BaCaIr2Ge6 [Amm2], at 3 GPa by GGA-PBEsol => volume 19 Å³ per atom
Mg8Cu2AlZn [P422] by SevenNet-l3i5 (machine-learned potential) (remark: without LO-TO splitting) => highest zone-center phonon frequency 287 cm⁻¹
LaLuY2O6 [Pm] by SevenNet-l3i5 (machine-learned potential) => bulk modulus 128 GPa
GaS [R-3m], -1.5% uniaxial strain along [0001] by HSE06+D3(BJ) => calculated band gap 2.3 eV [expt.: GaS (3-layer polytype, R-3m): band gap = 2.55 eV (film, room-temperature photoluminescence)]
Ga2Al2P3Sb [Cmm2] by GGA-PBEsol => volume 22 Å³ per atom
HfSnSSe3 [P3m1] by CAM-B3LYP => calculated smallest direct gap 4.491 eV
L12 TiCo3 by LAK (remark: doubtful) => density of states within about 0.2 eV of the Fermi level 0.719 states/eV per atom, mean Fermi velocity 2.893 10⁵ m/s, spin polarisation near the Fermi level -92.80 %, largest spin moment on one atom 1.383 μB
InGaSeTe [P3m1], -1.5% biaxial strain in the (0001) plane by r²SCAN+D3(BJ) => calculated band gap 0.7 eV
PdPtBr6 [R-3] by HSE06 hybrid DFT => formation energy -0.3 eV per atom
ZrZn7 [Fm-3m] by PET-MAD-S 1.6 (machine-learned potential) => bulk modulus 79 GPa
PdPtSi [F-43m] by GGA-PBEsol => formation energy -0.7 eV per atom
Gd2Co2SiGe5 [Amm2] by GGA-PBEsol => volume 17 Å³ per atom
Ca2Pt3Cu [R-3m] by HSE06 hybrid DFT => density of states within about 0.4 eV of the Fermi level 0.382 states/eV per atom
Mg2PbZnSe4 [I-42m] by r2SCAN meta-GGA => calculated smallest direct gap 2.521 eV
InMgF3 [Pm-3m] by GGA-PBEsol (remark: without LO-TO splitting) => highest zone-center phonon frequency 401 cm⁻¹
LaRhGa [Amm2] by HISS => calculated band gap 0.0 eV